Simulation summary

1. pretulite (scandium(III) phosphate): vdW-DF2 formation energy from the elements -3.04 eV/atom
2. C15 TaV2 (space group Fd-3m, no. 227): r²SCAN+rVV10, corrected for spin-orbit coupling formation energy from the elements -0.13 eV/atom
3. monoclinic CsBiGeS4 (space group P2_1/c, no. 14): r²SCAN+rVV10 formation energy from the elements -0.79 eV/atom
4. gamma-trisilicon tetranitride (space group Fd-3m, no. 227): MS2 formation energy from the elements -1.02 eV/atom [experiment: formation enthalpy -776 kJ/mol (powder, oxide melt drop solution calorimetry)]
5. CuV2S4 (space group Fd-3m): GGA-PBEsol formation energy from the elements -0.83 eV/atom
6. fluorite-type AuIn2: BEEF-vdW formation energy from the elements -0.20 eV/atom [experiment: formation enthalpy -18 kcal/mol (298.15 K)]
7. cubic perovskite barium zirconium oxide: r²SCANh formation energy from the elements -3.62 eV/atom [experiment: formation enthalpy -1769 kJ/mol, or -3.6669 eV/atom (cubic, 298 K)]
8. U3Si (space group I4/mcm): revTPSS formation energy from the elements -0.28 eV/atom [experiment: formation enthalpy -22 kcal/mol (298 K)]
9. rock-salt LiCl (space group Fm-3m): GGA-PBE formation energy from the elements -1.85 eV/atom [experiment: formation enthalpy -409 kJ/mol (298 K, thermochemical tables)]
10. Li4GeS4 (space group Pnma): GGA-PBE formation energy from the elements -1.08 eV/atom
11. tetragonal Cs2Ag2TiS4 (space group P4_2/mcm, no. 132): revPBE+D3 formation energy from the elements -0.97 eV/atom
12. orthorhombic La2ZrS5 (space group Pnma, no. 62): BEEF-vdW formation energy from the elements -2.04 eV/atom
13. beta-brass (CuZn): SCAN formation energy from the elements -0.10 eV/atom [experiment: formation enthalpy -23.45 kJ/mol (β′, 298 K)]
14. orthorhombic barium zinc oxysulfide (space group Cmcm, no. 63): revTPSS formation energy from the elements -1.84 eV/atom
15. Ti2InC MAX phase: BEEF-vdW formation energy from the elements -0.64 eV/atom
16. HoB2 (space group P6/mmm): rev-vdW-DF2 formation energy from the elements -0.66 eV/atom
17. tetragonal bismuth(III) oxybromide: r²SCAN formation energy from the elements -1.24 eV/atom [experiment: formation enthalpy -297 kJ/mol]
18. orthorhombic Cs2CdSn3Se8 (space group P2_12_12_1, no. 19): r²SCAN+rVV10, corrected for spin-orbit coupling formation energy from the elements -0.79 eV/atom
19. monoclinic potassium chlorate(V): RPBE formation energy from the elements -0.61 eV/atom [experiment: formation enthalpy -397.7 kJ/mol (298.15 K, National Bureau of Standards evaluation of thermochemical measurements)]
20. dimorphite (tetraarsenic trisulfide) (space group Pnma, no. 62): r²SCAN formation energy from the elements -0.14 eV/atom
21. half-Heusler DyNiSb: BEEF-vdW formation energy from the elements -0.87 eV/atom
22. rhombohedral pentasilver orthoperiodate (space group R-3c, no. 167): GGA-PBEsol formation energy from the elements -0.18 eV/atom
23. MnP-type platinum monogermanide (space group Pnma, no. 62): rVV10 formation energy from the elements -0.41 eV/atom [experiment: formation enthalpy -91 kJ/mol (by direct synthesis calorimetry)]
24. rhombohedral indium trihydroxide (space group R-3, no. 148): HSE formation energy from the elements -1.30 eV/atom [experiment: In(OH)3 (Im-3): formation enthalpy -895 kJ/mol (298 K)]
25. P-phase sodium metaniobate: revPBE formation energy from the elements -2.37 eV/atom [experiment: formation enthalpy -1299 kJ/mol (orthorhombic perovskite, powder, 298 K, oxide melt solution calorimetry with thermochemical cycle)]
26. orthorhombic strontium bismuth niobium oxide: r²SCAN+rVV10 formation energy from the elements -2.55 eV/atom
27. LiBaF3 (space group Pm-3m): RPBE formation energy from the elements -3.36 eV/atom
28. CdCl2-type NiCl2 (space group R-3m): r²SCAN+U+rVV10 formation energy from the elements -1.04 eV/atom [experiment: formation enthalpy -305.33 kJ/mol (298.15 K)]
29. rock-salt KBr (space group Fm-3m): r²SCAN formation energy from the elements -1.99 eV/atom [experiment: formation enthalpy -93.7 kcal/mol (NaCl type, 298 K)]
30. α-silver orthovanadate: HSEsol formation energy from the elements -1.15 eV/atom
31. beta-pyrochlore CsOs2O6: optB88-vdW formation energy from the elements -1.47 eV/atom
32. trigonal rubidium hexafluorozirconate (space group P-3m1, no. 164): r²SCAN+D4 formation energy from the elements -3.70 eV/atom